Calculated properties

Formula & Space group & Case & Theory & Remark & Result & measured \\
\hline
HfZr2N3 & P-3m1 & - & PBE & - & DOS near E_F (about ±0.4 eV) 0.310 states/eV per atom & - \\
TiMoN₂ & P6̄, #174 & substitutional Hf impurity at the Ti site (site 1 of 3), 16.7% Hf & PBE & - & DOS near E_F (about ±0.4 eV) 0.191 states/eV per atom & - \\
Hf₂Au & I4/mmm, #139 & - & r2SCAN+rVV10 & - & DOS near E_F (about ±0.4 eV) 0.410 states/eV per atom & - \\
Si₃C & R3̄m, #166 & - & SCAN & - & DOS near E_F (about ±0.4 eV) 0.136 states/eV per atom & - \\
TiVO₄ & I4̄m2, #119 & - & rSCAN & - & DOS near E_F (about ±0.4 eV) 0.419 states/eV per atom; spin polarisation near the Fermi level 98.71 %; maximum spin magnetic moment on a single atom 1.029 μ_B & - \\
Co₂B & I4/mcm, #140 & - & WC & - & DOS near E_F (about ±0.4 eV) 1.067 states/eV per atom; spin polarisation near the Fermi level -44.67 %; maximum spin magnetic moment on a single atom 0.881 μ_B & ordered moment = 0.764 μB (for Co, saturation magnetization) \\
NbWS₄ & P6̄m2, #187 & neutral Nb vacancy defect, 24-atom cell & r2SCAN+D3(BJ) & - & DOS near E_F (about ±0.4 eV) 0.265 states/eV per atom & - \\
YTaSe₆ & Pm, #6 & - & r2SCAN & - & DOS near E_F (about ±0.4 eV) 0.244 states/eV per atom & - \\
LaB2 & Fmmm & - & PBEsol & - & DOS near E_F (about ±0.4 eV) 0.564 states/eV per atom & - \\
LiAgPdH₂ & Cmcm, #63 & - & r2SCAN & - & DOS near E_F (about ±0.4 eV) 0.104 states/eV per atom; mixing enthalpy with respect to I4/mmm Li₂PdH₂ and I4/mmm Ag₂PdH₂ -6.766 meV per atom & - \\
NbPSe & C2/m, #12 & - & PBEsol & doubtful: the average over energy may be far from the value at the Fermi level itself, and can even change the other way & DOS near E_F (about ±0.4 eV) 0.494 states/eV per atom & - \\
MnFeNi₆ & Fm3̄m, #225 & substitutional Co impurity at the Ni site, 1 in 24 & r2SCAN & - & DOS near E_F (about ±0.4 eV) 0.529 states/eV per atom; spin polarisation near the Fermi level -41.05 %; total magnetization of the cell 44.1 μ_B; maximum spin magnetic moment on a single atom 3.500 μ_B & - \\
fluorite-type NbH₂ & Fm3̄m, #225 & neutral Nb vacancy defect, 48-atom cell & r2SCAN & - & DOS near E_F (about ±0.4 eV) 0.349 states/eV per atom & - \\
NbMoS₂Se₂ & P6̄m2, #187 & neutral antisite Mo on the Se sublattice, 24-atom cell & GFN1-xTB (tight binding) & doubtful: it relaxed to a cell whose proportions differ from the given one's by over 8% & DOS near E_F (about ±0.4 eV) 0.651 states/eV per atom & - \\
α-ZrSi & - & under -1.6% of biaxial strain in the (001) plane & PBE & - & DOS near E_F (about ±0.4 eV) 0.295 states/eV per atom & - \\
SnWS₂Se₂ & - & 2D sheet & optB86b-vdW & doubtful & DOS near E_F (about ±0.4 eV) 0.350 states/eV per atom & - \\
Ti₂AlN & P6₃/mmc, #194 & substitutional Ga impurity at the Al site, 25% Ga & TPSS & - & DOS near E_F (about ±0.4 eV) 0.436 states/eV per atom & - \\
Ti₄Al₂CN & P3̄m1, #164 & substitutional Ga impurity at the Al site, 25% Ga & AM05 & - & DOS near E_F (about ±0.4 eV) 0.412 states/eV per atom & - \\
Y₂Ti₂GeSi & P4mm, #99 & substitutional Sn impurity at the Ge site, 1 in 4 & LDA & - & DOS near E_F (about ±0.4 eV) 1.068 states/eV per atom & - \\
hcp Zr & - & - & LDA & - & DOS near E_F (about ±0.4 eV) 1.146 states/eV per atom & - \\
ScSn3 & P63/mmc & Lu substituting for Sc, 16.7% Lu & rSCAN & - & DOS near E_F (about ±0.4 eV) 0.545 states/eV per atom & - \\
α-MoSi2 & I4/mmm & Ta substituting for Mo, 20% Ta & PBEsol & - & DOS near E_F (about ±0.4 eV) 0.230 states/eV per atom & - \\
Hf2CSn MAX phase & P63/mmc & neutral Hf vacancy, 32-atom cell & r2SCAN+rVV10 & - & DOS near E_F (about ±0.4 eV) 0.287 states/eV per atom & - \\
ordered Sn₀.₁₂₅Ge₀.₇₅Si₀.₁₂₅ & P3m1, #156 & neutral antisite Ge on the Sn sublattice, 32-atom cell & LDA & - & DOS near E_F (about ±0.4 eV) 0.077 states/eV per atom & - \\